Computed values

Formula, Symmetry, System, measured, Functional, Remark, Result
Zn3BN3, "P4/mmm, #123", -, -, PBEsol, -, electronic DOS in a window of about ±0.2 eV centered on the Fermi energy 0.069 states/eV per atom
FePdCo2, "I4/mmm, #139", "biaxial ε∥ = +1.2%, (001) plane", -, LDA, -, electronic DOS in a window of about ±0.2 eV centered on the Fermi energy 1.089 states/eV per atom; average Fermi velocity 2.970 10⁵ m/s; degree of spin polarisation around EF -69.99 %; maximum local spin moment 2.672 μB
PdNi3, "Cmmm, #65", -, -, PW91, -, electronic DOS in a window of about ±0.2 eV centered on the Fermi energy 1.653 states/eV per atom; degree of spin polarisation around EF -79.74 %; maximum local spin moment 0.770 μB
Li2BaGa2, "I4/mmm, #139", -, -, SCAN, -, electronic DOS in a window of about ±0.2 eV centered on the Fermi energy 0.354 states/eV per atom
antiperovskite Fe3RhN, Pm-3m, -, -, revPBE, -, electronic DOS in a window of about ±0.2 eV centered on the Fermi energy 0.776 states/eV per atom; degree of spin polarisation around EF -53.77 %; maximum local spin moment 2.698 μB
RhCu2Al3, "Fmm2, #42", pressurized to 10 GPa, -, RPBE, -, electronic DOS in a window of about ±0.2 eV centered on the Fermi energy 0.267 states/eV per atom
Ba2Si3Ge, "Imm2, #44", "ε_[010] = +1.5%, uniaxial", -, r2SCAN, -, electronic DOS in a window of about ±0.2 eV centered on the Fermi energy 0.303 states/eV per atom
AgIn, "Pm-3m, #221", -, -, r²SCAN+D3(BJ), -, electronic DOS in a window of about ±0.2 eV centered on the Fermi energy 0.365 states/eV per atom
Ni3Sn2Bi2, "C2/m, #12", "biaxial ε∥ = +4.5%, (001) plane", -, r2SCAN, doubtful: the cell's symmetry or starting geometry may have kept it from a lower structure, electronic DOS in a window of about ±0.2 eV centered on the Fermi energy 0.491 states/eV per atom; strain energy 29.78 meV/atom; mean in-plane stress σ∥ (positive = tensile) 5.226 GPa
BaMnGe, "P4/nmm, #129", "(001) biaxial strain, ε∥ = -2.4%, ε⊥ = 0", "unstrained BaMnGe (P4/nmm): ordered moment = 3.7 μB (powder, for Mn, neutron diffraction)", vdW-DF-cx, -, electronic DOS in a window of about ±0.2 eV centered on the Fermi energy 0.554 states/eV per atom; maximum local spin moment 3.509 μB
PtNi3SiGe3, "Pm, #6", "biaxial ε∥ = -1%, (001) plane", -, PBEsol, -, electronic DOS in a window of about ±0.2 eV centered on the Fermi energy 0.315 states/eV per atom; strain energy 2.514 meV/atom; mean in-plane stress σ∥ (positive = tensile) -2.650 GPa
ε-Ti2N, "P4_2/mnm, #136", -, -, rSCAN, -, electronic DOS in a window of about ±0.2 eV centered on the Fermi energy 0.463 states/eV per atom
C49 ZrSi2, -, "biaxial ε∥ = -0.5%, (001) plane", -, vdW-DF2, -, electronic DOS in a window of about ±0.2 eV centered on the Fermi energy 0.270 states/eV per atom; strain energy 0.531 meV/atom; mean in-plane stress σ∥ (positive = tensile) -1.004 GPa
CsRbFe4As4, C2/m, no spin, -, PBEsol, -, electronic DOS in a window of about ±0.2 eV centered on the Fermi energy 1.102 states/eV per atom; total energy with respect to the ferromagnetically initialised solution 37.71 meV per Fe atom
TaNbO4, Cmmm, at 10 GPa, -, r2SCAN, -, electronic DOS in a window of about ±0.2 eV centered on the Fermi energy 0.427 states/eV per atom
Co, "Fm-3m, #225", -, "Co (cubic close-packed (fcc), nanocrystalline, Fm-3m): ordered moment = 1.8 μB (film, 21.6 nm, for Co, 300 K, SQUID magnetometry)", PBE+SOC, -, electronic DOS in a window of about ±0.2 eV centered on the Fermi energy 1.174 states/eV per atom; average Fermi velocity 3.681 10⁵ m/s; maximum local spin moment 1.726 μB
tetragonal TaRu, -, -, -, PBEsol, -, electronic DOS in a window of about ±0.2 eV centered on the Fermi energy 1.005 states/eV per atom; average Fermi velocity 4.884 10⁵ m/s
SnMoO4F2, "Pmmm, #47", pressurized to 2 GPa, -, PBE, -, electronic DOS in a window of about ±0.2 eV centered on the Fermi energy 0.236 states/eV per atom
WPt2Se6, -, "isolated sheet, with the lattice vectors of WPt2S6", -, PBEsol, "doubtful: the average over energy may be far from the value at the Fermi level itself, and can even change the other way", electronic DOS in a window of about ±0.2 eV centered on the Fermi energy 0.646 states/eV per atom
Cd2Zn, P63/mmc, at 6 GPa, -, PBEsol, -, electronic DOS in a window of about ±0.2 eV centered on the Fermi energy 0.314 states/eV per atom
LiAgAuSn, "F-43m, #216", -, -, optB88-vdW, -, electronic DOS in a window of about ±0.2 eV centered on the Fermi energy 0.230 states/eV per atom
CdCuO2, R3m, +0.5% uniaxial strain along [0001], -, optB86b-vdW, -, electronic DOS in a window of about ±0.2 eV centered on the Fermi energy 0.791 states/eV per atom; average Fermi velocity 1.948 10⁵ m/s; maximum local spin moment 0.000 μB; strain energy 0.054 meV/atom; uniaxial stress (tension positive) 0.480 GPa
WGeSi, "Cmmm, #65", -, -, r2SCAN, -, electronic DOS in a window of about ±0.2 eV centered on the Fermi energy 0.142 states/eV per atom
rock-salt TaC, Fm-3m, -, "shear modulus = 221 GPa, Young's modulus = 560 GPa, C11 = 595 GPa (B1, single crystal, ultrasonics), C12 = 150 GPa (B1, single crystal, neutron data)", AM05, -, electronic DOS in a window of about ±0.2 eV centered on the Fermi energy 0.305 states/eV per atom; average Fermi velocity 9.812 10⁵ m/s; Hill shear modulus 236.1 GPa; VRH Young's modulus 578.5 GPa; c11 795.1 GPa; c12 128.9 GPa
IrCu6Al, R-3m, "-3% biaxial strain in the (0001) plane, other dimensions held", -, LDA, -, electronic DOS in a window of about ±0.2 eV centered on the Fermi energy 0.474 states/eV per atom; strain energy 33.80 meV/atom; mean in-plane stress σ∥ (positive = tensile) -16.25 GPa
Co2PtNi, "C2/m, #12", "biaxial ε∥ = +1.2%, (001) plane", -, PBEsol, -, electronic DOS in a window of about ±0.2 eV centered on the Fermi energy 1.103 states/eV per atom; average Fermi velocity 2.927 10⁵ m/s; degree of spin polarisation around EF -67.85 %; maximum local spin moment 1.763 μB; strain energy 3.830 meV/atom; mean in-plane stress σ∥ (positive = tensile) 4.208 GPa
TaWMo2, P2/m, +1% biaxial strain in the (001) plane, -, SCAN, -, electronic DOS in a window of about ±0.2 eV centered on the Fermi energy 0.386 states/eV per atom; average Fermi velocity 7.667 10⁵ m/s
RbCuInN2, "P-4m2, #115", -, -, PBEsol, -, electronic DOS in a window of about ±0.2 eV centered on the Fermi energy 0.903 states/eV per atom
ZrTi5, "P-6m2, #187", "ε_[11-20] = +3%, uniaxial", -, SCAN, -, electronic DOS in a window of about ±0.2 eV centered on the Fermi energy 0.941 states/eV per atom
hcp Cd, -, -, -, PW91, -, electronic DOS in a window of about ±0.2 eV centered on the Fermi energy 0.219 states/eV per atom; average Fermi velocity 14.23 10⁵ m/s
Se, "C2/m, #12", pressurized to 0.5 GPa, -, TPSS, doubtful, electronic DOS in a window of about ±0.2 eV centered on the Fermi energy 0.144 states/eV per atom
Bi2Pd, I4/mmm, -, -, PBEsol, -, electronic DOS in a window of about ±0.2 eV centered on the Fermi energy 0.412 states/eV per atom; average Fermi velocity 8.641 10⁵ m/s